Computed values

## Cu<sub>2</sub>CdSiTe<sub>4</sub> (space group Aem2)
HSE results
computed electronic band gap: 1.23 eV

## Co<sub>7</sub>CuN<sub>2</sub> (space group P4/mmm)
GGA-PBEsol results
computed electronic band gap: 0.00 eV

## AgGa2S3I (space group Cm)
HSE results
computed electronic band gap: 2.17 eV

## 15R-SiC (space group R3m), +2.25% shear strain between [11-20] and [1-100]
HSE results
computed electronic band gap: 2.67 eV
expt.: unstrained SiC (15R, R3m): band gap = 3.0 eV (indirect)

## InScBrI3 (space group P1), on the lattice of AuScBrI3
HSE results
computed electronic band gap: 1.80 eV

## L12 Pd<sub>3</sub>Sn (space group Pm-3m), -1% (001) biaxial strain
LDA (VWN) results
computed electronic band gap: 0.00 eV

## 2H-YCuO<sub>2</sub> (space group P6<sub>3</sub>/mmc), -3% (0001) biaxial strain
vdW-DF-cx results
computed electronic band gap: 2.66 eV
expt.: unstrained YCuO2 (phase not stated): optical gap = 3.5 eV

## CuInSnTe<sub>4</sub> (space group I-4)
GGA-PBEsol results
computed electronic band gap: 0.20 eV

## CH<sub>4</sub>N<sub>2</sub>O (space group P2<sub>1</sub>2<sub>1</sub>2), pressurized to 1 GPa
HSE06+D3(BJ) results
remark: doubtful: it relaxed to a cell whose proportions differ from the given one's by over 8%
computed electronic band gap: 7.10 eV

## AsSb (space group P6<sub>3</sub>mc)
HSE12s results
computed electronic band gap: 0.00 eV
expt.: AsSb (R3m): band gap = 0 eV (metallic, no gap)

## L12 YAl<sub>3</sub>
WC results
computed electronic band gap: 0.00 eV

## Mn3CdGe2 (space group P6/mmm)
GGA-PBEsol results
computed electronic band gap: 0.00 eV

## Bi<sub>8</sub>Te<sub>3</sub> (space group R-3m), pressurized to 2 GPa
r²SCAN results
computed electronic band gap: 0.00 eV

## In<sub>7</sub>N<sub>2</sub>PAs<sub>4</sub> (space group Imm2), pressurized to 3 GPa
r²SCAN results
computed electronic band gap: 0.00 eV

## alpha-cristobalite GeO<sub>2</sub>
GW (G0W0 from r2SCAN) results
computed electronic band gap: 6.70 eV
expt.: GeO2 (rutile, P42/mnm): optical gap = 5.35 eV (direct-allowed transition)

## ZrSnPt<sub>2</sub>Se<sub>8</sub> (space group P1)
r2SCANh results
computed electronic band gap: 1.15 eV